compound & symmetry & method & remark & maximum zone-center phonon frequency (no LO-TO splitting) [cm-1] & experiment \\
\hline
MgVSi2O6 & C2/c & r2SCAN+U & without LO-TO splitting & 1061 & - \\
orthorhombic beta-NaVO(PO$_4$) & - & r2SCAN+U & without LO-TO splitting & 1134 & - \\
Ti3SiO & Cmcm & r2SCAN & without LO-TO splitting & 516 & - \\
As$_{2}$CuYZn & P3m1 & r2SCAN & without LO-TO splitting & 218 & - \\
SrAuSn$_2$ & Cmcm & r2SCAN & has imaginary modes; without LO-TO splitting & 190 & - \\
CaBi$_2$O$_6$ & P$\bar{3}$1m & r2SCAN & without LO-TO splitting & 578 & - \\
BaSn(OH)$_6$ & P2$_1$/c & r2SCAN & without LO-TO splitting & 3784 & - \\
LaCo$_3$Cr$_4$O$_{12}$ & Im$\bar{3}$ & r2SCAN+U & without LO-TO splitting & 635 & - \\
La$_6$NbO$_{12}$ & R$\bar{3}$ & r2SCAN & without LO-TO splitting & 675 & - \\
BaAgF$_6$ & R$\bar{3}$m & r2SCAN & has imaginary modes; without LO-TO splitting & 516 & - \\
Ge$_2$Te$_2$Se & Cmc2$_1$ & r2SCAN+rVV10 & has imaginary modes; without LO-TO splitting & 193 & - \\
SrS$_2$O$_7$ & P$\bar{1}$ & r2SCAN & without LO-TO splitting & 1343 & - \\
ordered Cd$_{0.8}$Zn$_{0.2}$O & I4 & r2SCAN & without LO-TO splitting & 446 & - \\
InTaF$_6$ & Fm$\bar{3}$m & r2SCAN & has imaginary modes; without LO-TO splitting & 686 & - \\
RbMoO(PO4)Cl & P4/nmm & r2SCAN+U & without LO-TO splitting & 1139 & - \\
Ba$_2$AsF$_7$ & C2/c & r2SCAN & without LO-TO splitting & 570 & - \\
KSeCN & P2$_1$/c & r2SCAN+rVV10 & without LO-TO splitting & 2106 & highest zone-centre phonon = 2074 cm⁻¹ (powder, Raman) \\
Mn$_5$Ga$_6$ & C2/m & r2SCAN & without LO-TO splitting & 248 & - \\
NaLa(CO$_3$)$_2$ & Pmc2$_1$ & r2SCAN & without LO-TO splitting & 1504 & - \\
SrLaTa$_2$O$_3$N$_3$ & P1 & r2SCAN & without LO-TO splitting & 946 & - \\
La$_6$Sb$_4$O$_{12}$Se$_3$ & Fd$\bar{3}$m & r2SCAN & without LO-TO splitting & 654 & - \\
Li$_2$SnTeO$_6$ & Pnn2 & r2SCAN & without LO-TO splitting & 776 & - \\
Ba$_{3}$DyO$_{9}$Ru$_{2}$ & P6$_{3}$/mmc & r2SCAN & without LO-TO splitting & 797 & - \\
ordered In$_{0.125}$Ga$_{0.875}$As & F$\bar{4}$3m & r2SCAN & without LO-TO splitting & 258 & - \\